DFT results

Formula & Space group & Case & Theory & Remark & Average volume per atom [Å³/atom] & experiment \\
\hline
W₆PdZn & P4/mmm & - & GGA-PBE & - & 15.7 & - \\
Zr₂GeSiO₈ & P-4m2 & +1.5% equibiaxial strain in (100) & GGA-PBEsol & - & 24.7 & - \\
KAgGeS3 & P21 & - & GGA-PBE & - & 26.7 & - \\
Hf₂ZrTiO₈ & Pmm2 & at 15 GPa & GGA-PBE & - & 10.3 & - \\
L12 NiPt₃ & Pm-3m & - & LDA & - & 13.7 & - \\
MnRuAs & P-62m & +3% biaxial strain in the (0001) plane & LAK & - & 15.5 & unstrained MnRuAs (P-62m): volume 14.76 Å³/atom (diffraction) \\
RbK₂Mn₂F₇ & I4/mmm & +0.5% equibiaxial strain in (001) & r²SCAN & not the ground state & 16.0 & - \\
In₂Ga₂SSe₃ & P3m1 & uniaxial [11-20] strain of -1% & SevenNet-0+D3(BJ) (machine-learned potential) & - & 26.3 & - \\
Ge₈STe₇ & Pmmm & - & PET-OMAD-S (machine-learned potential) & - & 24.9 & - \\
InGaN2 & P-4m2 & - & r²SCAN & - & 13.4 & - \\
Ni₄SiGe₃ & Pm & - & LDA & - & 12.5 & - \\
CdGa₂SnO₆ & P-3m1 & - & PBE+D3(BJ) & - & 12.4 & - \\
LiLaTi₂O₆ & I-42m & at 9 GPa & PET-OMAD-S (machine-learned potential) & - & 10.6 & - \\
MgZnMo₂O₈ & P2 & - & PET-OMat-S (machine-learned potential) & - & 11.3 & - \\
Fe₄STe₃ & Pmm2 & - & BLYP & doubtful: it relaxed to a cell whose proportions differ from the given one's by over 8% & 24.9 & - \\
NbBi & I4₁md & -0.8% equibiaxial strain in (001) & GGA-PBE & - & 23.1 & - \\